First-principles data

hexagonal Na6AsBi (space group P-6m2, #187) was studied in HSEsol, where its calculated bandgap equals 0.27 eV.

Within GW (G0W0 from PBE), orthorhombic ZrGeO4 (space group Cmmm, #65) is found to have a calculated bandgap of 2.82 eV.

Within GW (G0W0 from PBE), ideal beta-cristobalite SiO2 is found to have a calculated Eg (direct) of 8.464 eV. In the lab, SiO2 (P42/mnm) shows an optical gap of 8.75 eV (single crystal, 290 K, optical absorption threshold).

Within DFT-PBE, rhombohedral YAlO3 (space group R-3c, #167) is found to have an electron band mass of 1.08 m_e.

Within DFT-PBE, tetragonal HoCoCd2Ga3 (space group P-4m2, #115) (under biaxial strain of +3% in the (001) plane) is found to have an electronic density of states near the Fermi level (within about 0.2 eV) of 1.081 states/eV per atom, a spin polarization ratio near the Fermi energy of -55.80 %, a maximum atom-resolved spin moment of 3.505 μB, a strain energy Es of 16.94 meV atom⁻¹ and a mean in-plane stress (negative in compression) of 2.655 GPa.

An ultrathin sheet of ordered PbS0.5Se0.5 (uniaxially strained in-plane by -2%, normal to a shortest lattice vector) was studied in PET-OMat-S (machine-learned potential), where its strain energy Es equals 1.331 meV atom⁻¹ and its uniaxial stress (tension positive) equals -0.456 N/m.

monoclinic ordered Ge2.5Si0.5N4 (space group Pm, #6) (at 5 GPa) was studied in DFT-PBE, where its volume equals 12.2 A^3/atom.

Within DFT-PBE, tetragonal TiHf2C2N (space group I4mm, #107) (remark: doubtful: it includes the strain energy of another functional's geometry) is found to have a formation enthalpy of -1.31 eV atom⁻¹.

Within DFT-PBE, epsilon-NbN (space group P63/mmc) (started as P63/mmc (form 1)) is found to have an electronic density of states near the Fermi level (within about 0.2 eV) of 0.691 states/eV per atom.

SnSbBr (space group P3m1) was studied in DFT (LDA) (remark: doubtful: it includes the strain energy of another functional's geometry), where its formation enthalpy equals -0.21 eV atom⁻¹.

Within DFT-PBEsol, monoclinic PtNi3Ge2Si2 (space group Pm, #6) is found to have a volume of 13.3 A^3/atom.

cubic Ti (space group Fm-3m, #225) was studied in AM05, where its volume equals 16.8 A^3/atom. As measured, Ti (P63/mmc) has a volume of 17.66 Å³/atom (diffraction).